Calculated properties

formula & symmetry & system & functional & remark & result & experiment \\
\hline
Al1 In1 Se2 Te1 & Cm, No. 8 & +1.5% strain applied along the [100] axis & r2SCAN+rVV10 & - & average DOS within approximately ±0.2 eV of the Fermi level 0.059 states/eV per atom & - \\
ZrTiSiGe & Pmm2 & - & DFT-PBEsol & - & average DOS within approximately ±0.2 eV of the Fermi level 0.523 states/eV per atom & - \\
Ge1 Na6 Se1 & P-6m2, No. 187 & - & DFT (LDA) & - & formation energy -0.37 eV/atom & - \\
Ge1 Si2 Sn1 & R3m, No. 160 & - & GFN1-xTB (tight binding) & - & V/N 24.6 Å³ per atom & - \\
CoMnCS & Pmn21 & - & DFT-PBEsol & - & average DOS within approximately ±0.2 eV of the Fermi level 0.599 states/eV per atom & - \\
Ba1 Hf1 O6 Pb1 Zr1 & Pmm2, No. 25 & - & DFT-PBEsol & - & calculated density 8.217 g/cc; nearest-neighbor distance averaged over all atoms 2.176 Å; cell length a 5.862 Å; b lattice parameter 5.864 Å; c-axis lattice parameter 4.176 Å; average distance from the Hf site to its 5 nearest neighbors 2.058 Å & - \\
Hf3 O8 Ti1 & I-42m, No. 121 & - & LAK & - & computed minimum direct band gap 3.993 eV & - \\
Cd2 Mg1 O4 Zn1 & P3m1, No. 156 & ε_biax = -0.5% in the (11-20) plane & HSE06@PBE & - & computed band gap 1.77 eV & - \\
L10 NiZn & P4/mmm, No. 123 & ε_biax = -0.8% in the (001) plane & PET-OMAD-S (machine-learned potential) & - & V/N 11.4 Å³ per atom & unstrained NiZn (P4/mmm): volume 12.19 Å³/atom (diffraction) \\
montroydite (mercuric oxide) & Pnma, No. 62 & - & PBE0 & - & computed band gap 2.98 eV & band gap 1.9 eV (powder) \\
Ge1 Mg2 N4 Si1 & Pc, No. 7 & -2% strain applied along the [100] axis & DFT (LDA) & - & computed minimum direct band gap 3.742 eV & - \\
Hf3 O8 Zr1 & I-42m, No. 121 & +1% strain applied along the [001] axis & DFT-PBEsol & - & cell length a 5.046 Å; c-axis lattice parameter 10.39 Å; calculated density 9.470 g/cc; nearest-neighbor distance averaged over all atoms 2.066 Å; minimum first-shell distance around O 2.058 Å; distance from oxygen to the furthest atom in its first coordination sphere 2.601 Å & - \\
Ga2 Se1 Te1 & - & 2D sheet, +4.5% uniaxial strain along the shortest lattice vector & DFT (LDA) & doubtful & conduction band minimum below the vacuum level 4.57 eV & - \\
Al1 C1 Nb1 Ti1 & P-6m2, No. 187 & - & DFT-PBEsol & - & lowest zone-center optical phonon frequency (negative if imaginary) 89.87 cm-1 & - \\
TiCoCu2 & P4mm & - & DFT (LDA) & - & DOS at the Fermi level 0.471 states/eV per atom; average Fermi velocity 3.409 10⁵ m/s & - \\
AgGaO2 & R-3m & on the lattice of AgInO2 & DFT-r2SCAN & - & elastic stiffness c33 223.7 GPa; elastic stiffness c44 26.19 GPa; Hill-averaged Poisson ratio 0.371 & - \\
B8 Hf1 Mo1 Zr2 & Pmmm, No. 47 & - & AM05 & - & average DOS within approximately ±0.4 eV of the Fermi level 0.244 states/eV per atom & - \\
H1 Si1 & P-3m1, No. 164 & ε_biax = -2% in the (0001) plane & PET-MAD-S 1.6+D3(BJ) (machine-learned potential) & without LO-TO splitting & ω_max(Γ) 2198 cm-1 & - \\
Al4 Co1 Ir1 & Cmmm, No. 65 & - & DFT-PBE & - & average DOS within approximately ±0.2 eV of the Fermi level 0.420 states/eV per atom & - \\
Br6 Cs2 Cu1 In1 & P4/mmm, No. 123 & - & SevenNet-l3i5 (machine-learned potential) & - & arithmetic mean of the Voigt and Reuss shear moduli 10.48 GPa; modulus of elasticity (Hill average) 27.01 GPa; elastic stiffness c11 42.74 GPa; elastic stiffness c12 16.49 GPa; elastic stiffness c13 15.31 GPa; elastic stiffness c33 22.42 GPa & - \\
Al5 Ga1 N6 & P31m, No. 157 & - & DFT-PBEsol & - & K0 200 GPa & - \\
Bi1 Cu1 O2 & P4mm, No. 99 & 2 GPa & MACE-MPA-0 (machine-learned potential) & - & V/N 14.6 Å³ per atom & - \\
Ni1 Ru1 Si1 & F-43m, No. 216 & - & DFT-r2SCAN & without LO-TO splitting & ω_max(Γ) 292 cm-1 & - \\
CsCl-type CoTi & - & - & DFT-PBEsol & - & average Fermi velocity 3.264 10⁵ m/s; elastic stiffness c12 148.2 GPa; elastic stiffness c44 68.99 GPa; highest spin moment of any atom 0.807 μB & C12 129 GPa (rectangular parallelepiped resonance), C44 68 GPa (rectangular parallelepiped resonance) \\
Cr1 Hf1 N3 Zr1 & P3m1, No. 156 & - & HSEsol & - & magnetic moment per atom 0.00 μ_B/atom & - \\
S4 Sb1 V1 & - & 2D sheet & DFT-PBE & - & nearest-neighbor distance averaged over all atoms 2.419 Å; separation of the outermost nuclei along the surface normal 2.855 Å; cell length a 3.505 Å; b lattice parameter 6.345 Å; average distance from the S site to its 3 nearest neighbors 2.500 Å & - \\
Mg1 O6 Sn2 Zn1 & R3, No. 146 & - & WC & - & effective mass of electrons 0.24 mₑ & - \\
B1 Cd1 Sc3 & Pm-3m, No. 221 & 6 GPa & r2SCAN+rVV10 & - & computed band gap 0.00 eV & - \\
Hf2 O8 Ta1 Ti1 & P-4m2, No. 115 & - & DFT-PBE & - & calculated density 9.104 g/cc; nearest-neighbor distance averaged over all atoms 2.022 Å; cell length a 3.547 Å; c-axis lattice parameter 10.35 Å; average distance from the Ta site to its 4 nearest neighbors 2.005 Å & - \\
β-SrBr2 & Fm-3m & - & DFT-PBE & - & total (electronic + ionic) dielectric constant 9.3 & - \\
2H-copper gallium oxide & P6_3/mmc, No. 194 & ε_biax = +1% in the (11-20) plane & mBJ & - & computed band gap 1.41 eV & unstrained CuGaO2 (Pna21): band gap 1.47 eV (powder, diffuse reflectance absorption edge) \\
Al3PAs2 & Imm2 & - & DFT-HSE06 & - & computed band gap 2.12 eV & - \\